DFT results

Cu2ZnGeTe4 [I-4], Zr substituting for Cu (site 2 of 2), 1 in 8
functional: r2SCAN
a-axis lattice constant: 6.109 Å
lattice constant c: 12.14 Å
average distance from the impurity site to the 4 nearest atoms: 2.754 Å
ΔV/V (per-atom volumes): 4.164 %

NiAu [P4/nmm]
functional: PBEsol
a-axis lattice constant: 2.817 Å
lattice constant c: 6.903 Å
ρ<sub>calc</sub>: 15.49 g/cm³
average nearest-neighbor distance ⟨d<sub>NN</sub>⟩: 2.509 Å
shortest interatomic distance: 2.375 Å

CaCu<sub>2</sub>Zn<sub>2</sub> [I4/mmm]
functional: r2SCAN
a-axis lattice constant: 4.105 Å
lattice constant c: 10.26 Å

ScHfZr<sub>6</sub> [Amm2], niobium at the hafnium position, 1 of 4 replaced
functional: r2SCAN
a-axis lattice constant: 5.117 Å
b lattice parameter: 6.487 Å
lattice constant c: 11.20 Å
average distance from the impurity site to the 12 nearest atoms: 3.175 Å
ΔV/V (per-atom volumes): -0.689 %

Cu<sub>3</sub>Sn [P6<sub>3</sub>/mmc], hafnium at the tin position, 1 of 6 replaced
functional: r2SCAN
a-axis lattice constant: 5.514 Å
lattice constant c: 4.266 Å
average distance from the impurity site to the 12 nearest atoms: 2.746 Å
ΔV/V (per-atom volumes): 0.035 %

NbMoSe2Te2 [P-6m2]
functional: r2SCAN+rVV10
a-axis lattice constant: 3.504 Å
lattice constant c: 13.48 Å

Ca2Al2O5 [Ima2], Au substituting for Al (6-fold site), 1 in 8
functional: HSE06
a-axis lattice constant: 14.54 Å
b lattice parameter: 5.478 Å
lattice constant c: 5.278 Å
average distance from the impurity site to the 6 nearest atoms: 2.220 Å
ΔV/V (per-atom volumes): 3.526 %

Ti<sub>2</sub>Ag [I4/mmm], tungsten at the silver position, 1 of 9 replaced
functional: r2SCAN
a-axis lattice constant: 2.996 Å
lattice constant c: 11.33 Å
average distance from the impurity site to the 12 nearest atoms: 2.885 Å
ΔV/V (per-atom volumes): -0.720 %

Ti2WMoTe8 [Pmm2]
functional: rVV10
a-axis lattice constant: 3.666 Å
b lattice parameter: 13.88 Å
lattice constant c: 6.446 Å

BaFeO<sub>3</sub> [Pm-3m], rubidium at the barium position, 1 of 7 replaced
functional: PBEsol
a-axis lattice constant: 3.876 Å
average distance from the impurity site to the 12 nearest atoms: 2.774 Å
ΔV/V (per-atom volumes): -0.748 %

ordered Sn<sub>0.25</sub>Si<sub>0.75</sub> [P1]
functional: r2SCAN
a-axis lattice constant: 4.040 Å
b lattice parameter: 6.987 Å
lattice constant c: 7.020 Å

SrMg2CrN4 [Pmn21], O substituting for N (site 1 of 3), 1 in 16
functional: HSE06
a-axis lattice constant: 7.212 Å
b lattice parameter: 5.578 Å
lattice constant c: 5.392 Å
average distance from the impurity site to its closest neighbour: 1.901 Å
ΔV/V (per-atom volumes): 0.092 %

YCo<sub>2</sub>Si<sub>2</sub> [I4/mmm]
functional: r2SCAN
a-axis lattice constant: 3.853 Å
lattice constant c: 9.718 Å
ρ<sub>calc</sub>: 6.053 g/cm³
average nearest-neighbor distance ⟨d<sub>NN</sub>⟩: 2.404 Å
shortest interatomic distance: 2.254 Å
observed: a = 3.888, c = 9.734 Å (powder, X-ray diffraction)

LaYSbBi [R3m], selenium at the antimony position, 1 of 7 replaced
functional: r2SCAN
a-axis lattice constant: 4.534 Å
lattice constant c: 22.17 Å
average distance from the impurity site to the 6 nearest atoms: 3.156 Å
ΔV/V (per-atom volumes): -1.400 %

Ti<sub>5</sub>VC<sub>2</sub>N<sub>4</sub> [Cm], tungsten at the titanium position (site 4 of 5), 1 of 15 replaced
functional: r2SCAN
a-axis lattice constant: 9.958 Å
b lattice parameter: 3.006 Å
lattice constant c: 8.475 Å
average distance from the impurity site to the 6 nearest atoms: 2.129 Å
ΔV/V (per-atom volumes): 0.338 %

CrRu<sub>2</sub>Sn [R-3m], gallium at the tin position, 1 of 8 replaced
functional: r2SCAN
a-axis lattice constant: 4.360 Å
lattice constant c: 10.67 Å
average distance from the impurity site to the 8 nearest atoms: 2.617 Å
ΔV/V (per-atom volumes): -1.265 %

NbRh [P4/mmm], palladium at the rhodium position, 12.5% Pd doping
functional: r2SCAN
a-axis lattice constant: 2.842 Å
lattice constant c: 3.882 Å
average distance from the impurity site to the 12 nearest atoms: 2.823 Å
ΔV/V (per-atom volumes): 0.267 %

Co<sub>2</sub>AgCu<sub>2</sub> [P3m1]
functional: PBEsol
a-axis lattice constant: 2.584 Å
lattice constant c: 21.01 Å

Ag<sub>2</sub>GeTe<sub>3</sub> [Cmc2<sub>1</sub>]
functional: HSE06
a-axis lattice constant: 13.37 Å
b lattice parameter: 7.758 Å
lattice constant c: 7.307 Å
ρ<sub>calc</sub>: 5.881 g/cm³
average nearest-neighbor distance ⟨d<sub>NN</sub>⟩: 2.647 Å
shortest interatomic distance: 2.558 Å

Ti<sub>4</sub>Co<sub>3</sub> [R-3]
functional: PBEsol
a-axis lattice constant: 11.13 Å
lattice constant c: 5.100 Å

LaCu2GeSi [I4mm], Sb substituting for Si, 1 in 5
functional: r2SCAN
a-axis lattice constant: 4.216 Å
lattice constant c: 10.14 Å
average distance from the impurity site to the 5 nearest atoms: 2.671 Å
ΔV/V (per-atom volumes): 2.669 %

Hf<sub>2</sub>ZrAl [P4/mmm], silicon at the aluminum position, 1 of 8 replaced
functional: r2SCAN
a-axis lattice constant: 4.331 Å
lattice constant c: 4.330 Å
average distance from the impurity site to the 12 nearest atoms: 3.034 Å
ΔV/V (per-atom volumes): -0.654 %

Ni<sub>2</sub>AuZn [I-4m2]
functional: PBEsol
a-axis lattice constant: 3.731 Å
lattice constant c: 7.263 Å
ρ<sub>calc</sub>: 12.48 g/cm³
average nearest-neighbor distance ⟨d<sub>NN</sub>⟩: 2.603 Å
shortest interatomic distance: 2.603 Å

MgY<sub>2</sub>GeO<sub>6</sub> [R-3]
functional: r2SCAN
a-axis lattice constant: 5.422 Å
lattice constant c: 12.88 Å

BaSiF6 [R-3m]
functional: HSE06
a-axis lattice constant: 7.254 Å
lattice constant c: 7.018 Å
ρ<sub>calc</sub>: 4.353 g/cm³
average nearest-neighbor distance ⟨d<sub>NN</sub>⟩: 1.834 Å
shortest interatomic distance: 1.693 Å
observed: a = 7.185, c = 7.01 Å, density = 4.28 g/cm³ (294 K)

W<sub>2</sub>TiMoTe<sub>8</sub> [Pmm2]
functional: r2SCAN+rVV10
a-axis lattice constant: 3.574 Å
b lattice parameter: 14.04 Å
lattice constant c: 6.233 Å

AgSb<sub>2</sub>Te<sub>4</sub> [R-3m]
functional: r2SCAN+D3(BJ)
a-axis lattice constant: 4.218 Å
lattice constant c: 40.64 Å
ρ<sub>calc</sub>: 6.857 g/cm³
average nearest-neighbor distance ⟨d<sub>NN</sub>⟩: 2.968 Å
average interlayer distance d: 13.55 Å

ScPtGe [Pnma]
functional: r2SCAN
a-axis lattice constant: 6.645 Å
b lattice parameter: 4.220 Å
lattice constant c: 7.428 Å
ρ<sub>calc</sub>: 9.971 g/cm³
average nearest-neighbor distance ⟨d<sub>NN</sub>⟩: 2.617 Å
shortest interatomic distance: 2.483 Å
observed: a = 6.589 Å (Guinier powder X-ray diffraction, on the paper's own axes)

FeGa<sub>5</sub> [I4/mcm]
functional: PBEsol
a-axis lattice constant: 6.261 Å
lattice constant c: 9.447 Å

Fe<sub>5</sub>Pt<sub>4</sub>Ni [Pmmm]
functional: PBEsol
a-axis lattice constant: 2.663 Å
b lattice parameter: 3.676 Å
lattice constant c: 13.22 Å
ρ<sub>calc</sub>: 14.35 g/cm³
average nearest-neighbor distance ⟨d<sub>NN</sub>⟩: 2.564 Å
average nearest-neighbor distance around Pt (CN = 12): 2.650 Å

RbO3I [R3m], Ba substituting for Rb, 25% Ba
functional: r2SCAN
a-axis lattice constant: 6.269 Å
lattice constant c: 7.856 Å
average distance from the impurity site to the 12 nearest atoms: 3.109 Å
ΔV/V (per-atom volumes): -3.933 %

Hf3TiIn [Cmcm], Ta substituting for Hf (site 2 of 3), 16.7% Ta
functional: r2SCAN
a-axis lattice constant: 4.104 Å
b lattice parameter: 22.76 Å
lattice constant c: 4.395 Å
average distance from the impurity site to the 12 nearest atoms: 3.046 Å
ΔV/V (per-atom volumes): -2.187 %